{"formula": "FeS", "sg": "#187", "experiment": "FeS (NiAs type, P63/mmc): magnetic anisotropy constant = 0.01 MJ/m³; FeS (hexagonal): ordered moment = 4 μB (for Fe, neutron diffraction)", "xc": "LDA", "remark": "not the ground state", "DOS near E_F (about ±0.2 eV) [states/eV per atom]": 1.018, "average Fermi velocity [10⁵ m/s]": 2.365, "spin polarization around the Fermi energy [%]": -49.91, "maximum local spin moment [Bohr magnetons]": 1.679, "magnetocrystalline anisotropy energy E_MCA (positive favors an easy axis) [meV/atom]": 0.377, "volumetric magnetocrystalline anisotropy K_mc (positive for easy axis, negative for easy plane) [MJ/m³]": 4.997}
{"formula": "Al5NiAgBa", "sg": "#44", "xc": "r²SCAN", "DOS near E_F (about ±0.2 eV) [states/eV per atom]": 0.287}
{"formula": "CsRb3Mg2Sn2", "sg": "Pm", "xc": "LDA", "enthalpy of formation [eV per atom]": -0.3}
{"formula": "TiScSrBaO6", "sg": "#216", "xc": "PBEsol+U", "DOS near E_F (about ±0.2 eV) [states/eV per atom]": 0.606}
{"formula": "Pb3Sr2O8", "sg": "#12", "xc": "GGA-PBEsol", "volume per atom [Å3/atom]": 16}
{"formula": "WIn6O12", "sg": "#148", "experiment": "volume = 12.19 Å³/atom (diffraction)", "xc": "r²SCAN", "volume per atom [Å3/atom]": 12}
{"formula": "ZnHgCd2S4", "sg": "#1", "xc": "Stillinger-Weber (force field)", "volume per atom [Å3/atom]": 24}
{"formula": "MoW6", "sg": "C2/m", "case": "at 6 GPa", "xc": "r²SCAN", "distance from tungsten to the furthest atom in its first coordination sphere [Å]": 2.734, "volumetric strain [%]": -1.824}
{"formula": "GaFe5", "sg": "#123", "xc": "r²SCAN+rVV10", "net magnetic moment μ [μ_B/atom]": 2.1}
{"formula": "C3H5NS2", "sg": "P-1", "case": "at 1.5 GPa", "xc": "rVV10", "hole effective mass (harmonic mean over directions) [mₑ]": 1.107}
{"formula": "AlZn2LiSe4", "sg": "#82", "xc": "rSCAN", "volume per atom [Å3/atom]": 23}
{"formula": "Ni5Cd", "sg": "#65", "xc": "SevenNet-0 (machine-learned potential)", "enthalpy of formation [eV per atom]": 0.1}
{"formula": "Zn5Cd3S4Se4", "sg": "#156", "xc": "Stillinger-Weber (force field)", "lowest zone-centre optic mode frequency (negative when imaginary) [1/cm]": 30.62}
{"formula": "CoRh4Si2", "sg": "#166", "case": "up-up-down spin configuration", "xc": "GGA-PBEsol", "maximum local spin moment [Bohr magnetons]": 1.716, "DOS near E_F (about ±0.4 eV) [states/eV per atom]": 0.855, "spin polarization around the Fermi energy [%]": -14.89}
{"formula": "C8H6N2O2S4", "sg": "P-1", "case": "at 6 GPa", "xc": "rVV10", "calculated minimum direct band gap [eV]": 0.641}
{"formula": "PdCo2PtGe2", "sg": "P3m1", "xc": "r²SCAN", "calculated band gap [eV]": 0.0}
{"formula": "In2AgPt3", "sg": "#123", "xc": "GGA-PBEsol", "DOS near E_F (about ±0.2 eV) [states/eV per atom]": 0.393, "shear modulus (VRH average) [GPa]": 35.95, "polycrystalline Young's modulus (Hill) [GPa]": 100.9, "stiffness matrix element C11 [GPa]": 193.8, "stiffness matrix element C12 [GPa]": 157.7, "stiffness matrix element C13 [GPa]": 162.2}
{"formula": "MoCl4", "sg": "#65", "xc": "BEEF-vdW", "volume per atom [Å3/atom]": 27}
{"formula": "C12H18Cd2Cl4N6S2", "sg": "#2", "xc": "HSE06+D3(BJ)", "K_0 [GPa]": 13}
{"formula": "NbSn2S6", "sg": "C2/m", "xc": "r²SCAN+D3(BJ)", "volume per atom [Å3/atom]": 22}
{"formula": "Co6TiSi5", "sg": "#65", "case": "6 GPa", "xc": "HSE06", "calculated band gap [eV]": 0.0}
{"formula": "rock-salt BiLu", "case": "-1% uniaxial strain parallel to [001]", "xc": "PET-OMAD-S (machine-learned potential)", "E_strain [meV/atom]": 1.037, "longitudinal stress in uniaxial tension (+) or compression (−) [GPa]": -1.124}
{"formula": "InCuAg2S4", "sg": "#40", "xc": "PBEsol+DMFT", "calculated band gap [eV]": 0.0}
{"formula": "URb2O4", "sg": "#139", "xc": "revTPSS", "volume per atom [Å3/atom]": 19}